Computed values

Within DFT (r2SCAN), In₂NAs in P3m1 is found to have a V/N of 21.5 Å^3/atom.

Within DFT-LDA, a sheet of MoSeTe in R3m (3 layers) is found to have a cleaving energy of 0.31 J/m².

a (001)-oriented rutile MoO₂ surface (slab thickness = 5.4 Å) was studied in DFT (PBEsol), where its DOS within ~0.2 eV of E_F equals 0.283 states/eV per atom.

The (110) surface of HfZrC2 in P4/mmm (7.0 Å film) was studied in DFT (r2SCAN) (remark: doubtful: it includes the strain energy of another functional's geometry), where its surface energy γ equals 1.80 J/m².

Na in Im-3m was studied in PW91, where its calculated energy band gap equals 0.00 eV. Measurements on it find a band gap of 0 eV (bcc, a metal, no gap).

Within DFT (PBE), S on the O site (SO) (next to 6 Mg) in ordered Mg₀.₇₅Zn₀.₂₅O in Pm3̄m (site fraction 1/16) is found to have a calculated widest band gap in the vicinity of the Fermi level of 1.981 eV and a calculated HOMO-LUMO energy gap ΔE_HL of 1.981 eV.

A neutral Sn-on-Pb antisite in a sheet of SnPbSSe (36-atom cell, from the pure elements) was studied in DFT-LDA, where its E_f equals 0.05 eV.

a (010)-oriented TiVSi₄ surface in Amm2 (slab thickness = 3.5 Å) was studied in DFT (PBEsol), where its mean nearest-neighbour (NN) spacing equals 2.451 Å, its z_max − z_min of the slab's atomic positions equals 2.768 Å and its separation of the closest pair of atoms equals 2.381 Å.

A neutral Si vacancy (site 2 of 2) in α-Si3N4 in P31c (28-atom cell) was studied in DFT (PBEsol), where its average outward relaxation of the first-neighbor shell around the defect equals 0.119 Å and its largest atomic shift in the host crystal equals 0.278 Å.

Within DFT (PBE), Cd2STe in P3m1 is found to have a V/N of 31.2 Å^3/atom.

Within HSE06@PBE, MgZnO2 in P4/mmm is found to have a calculated energy band gap of 3.48 eV. When MgZnO2 (alloy, P63mc) is measured, the band gap is 4.5 eV (film).

Within rev-vdW-DF2, Si on the Al site (SiAl) in CuAlSe₂ in Amm2 (site fraction 1/9) is found to have a substitution energy of 1.41 eV.

Within DFT (r2SCAN), ScGaAl₂N₄ in Pm is found to have an a-axis length of 5.151 Å, a unit-cell parameter b of 3.220 Å, a cell parameter along the c axis of 5.597 Å, a density of 4.019 g/cm3, a mean nearest-neighbour (NN) spacing of 1.916 Å and a conventional unit-cell parameter β of 90.18 degrees.

a (100)-oriented Bi₂O₂Te surface in I4/mmm (slab thickness = 5.9 Å) was studied in DFT-LDA, where its surface energy γ equals 0.89 J/m².

Within PBE+D3(BJ), a sheet of MoReS₄ in Cm (2-layer slab) is found to have a mean nearest-neighbour (NN) spacing of 2.387 Å, a distance between the outermost atomic planes of 9.319 Å and an avg. interlayer spacing of 6.028 Å.

BaPbZrSnO₆ in F4̄3m was studied in DFT (PBE), where its density equals 7.386 g/cm3, its mean nearest-neighbour (NN) spacing equals 2.260 Å, its a-axis length equals 8.363 Å, its average nearest-neighbor distance around Ba (CN = 12) equals 2.957 Å and its average nearest-neighbor distance around Pb (CN = 12) equals 2.957 Å.

Within DFT (PBE), a (001)-oriented EuS surface in Fm3̄m (slab thickness = 11.4 Å) is found to have a magnetic moment of 3.50 μB/atom.

Within HSEsol, a sheet of SnHgS₂ in R3m (layer count 1) is found to have a calculated energy band gap of 0.20 eV.

Within DFT (PBEsol), a (111)-oriented Cu3Au-type MnNi₃ surface (slab thickness = 6.1 Å) is found to have a surface energy γ of 2.46 J/m².

Au on the Ni site (AuNi) (next to 3 Cd, 2 Ni and 6 Ti) in TiNiCd in P6̄2m (doped with 16.7% gold) was studied in DFT (PBEsol), where its DOS within ~0.4 eV of E_F equals 0.880 states/eV per atom.

The (110) surface of CoPtAgAl in F-43m (8.6 Å film) was studied in DFT (PBEsol) (remark: doubtful), where its magnetic moment equals 0.33 μB/atom.

a (010)-oriented MnP-type ZrTe surface in Pnma (slab thickness = 5.6 Å) was studied in DFT (PBEsol), where its calculated energy band gap equals 0.00 eV.

o-HfO₂ in Pca2₁ was studied in revPBE, where its calculated E_g^dir equals 4.631 eV. Experimentally, HfO2 (monoclinic, P21/c) has a smallest direct gap of 5.61 eV (powder, 300 K, diffuse reflectance).

zinc-blende CdS was studied in DFT (r2SCAN), where its a-axis length equals 5.883 Å, its density equals 4.712 g/cm3, its mean nearest-neighbour (NN) spacing equals 2.548 Å and its separation of the closest pair of atoms equals 2.548 Å. In experiments on CdS (F-43m), a = 5.82 Å (zincblende, 300 K) and the density is 4.82 g/cm³ (cubic).